Computed values

Formula & Space group & Theory & Mean atomic volume [Å3/atom] & experiment \\
\hline
Pd2Ge3 & Pnma & DFT (r2SCAN) & 17.2 & - \\
NaSn(HPO4)F & Pnma & r2SCAN+rVV10 & 12.7 & volume 13.12 Å³/atom (diffraction) \\
HfRhPdZn & F-43m & DFT (r2SCAN) & 15.6 & - \\
C14H14Br2N4Pb & P2/c & r2SCAN+rVV10 & 13.1 & - \\
AuAlSn & C2/m & DFT (r2SCAN) & 20.6 & - \\
SrCuPuSe3 & Cmcm & r2SCAN+rVV10 & 24.9 & - \\
LaY2Al3 & P4/mmm & DFT (r2SCAN) & 24.8 & - \\
Ca3La2Y2 & Cmmm & DFT (r2SCAN) & 38.8 & - \\
RbCaHgBr5 & C2/c & r2SCAN+rVV10 & 35.4 & - \\
Hf3Pt3Sb4 & I-43d & DFT (r2SCAN) & 20.8 & - \\
C7H8ClNO2 & P21/c & r2SCAN+rVV10 & 9.7 & - \\
Ba2AgPuO6 & I4/m & r2SCAN+U & 15.9 & - \\
garnet-type Co3Al2Si3O12 & - & r2SCAN+U & 9.4 & volume 9.41 Å³/atom (diffraction) \\
ScCrB4 & Pbam & DFT (r2SCAN) & 9.0 & - \\
W2Mo5 & C2/m & DFT (r2SCAN) & 15.7 & - \\
HfMo5 & Cmmm & DFT (r2SCAN) & 16.4 & - \\
ZrAgZnIn & Pmmm & DFT (r2SCAN) & 19.1 & - \\
RuRh2 & C2/m & DFT (r2SCAN) & 13.7 & - \\
ScMnGa & P63/mmc & DFT (r2SCAN) & 17.6 & - \\
Sc5Mg4Cu & P4/mmm & DFT (r2SCAN) & 22.0 & - \\
Ra2Cu3O4Cl2 & I4/mmm & DFT (r2SCAN) & 20.8 & - \\
Cu7Ti10S20 & Cm & DFT (r2SCAN) & 17.5 & - \\
Sc5Ag & Cm & DFT (r2SCAN) & 23.2 & - \\
RbTl2RuF8 & P2/m & DFT (r2SCAN) & 20.2 & - \\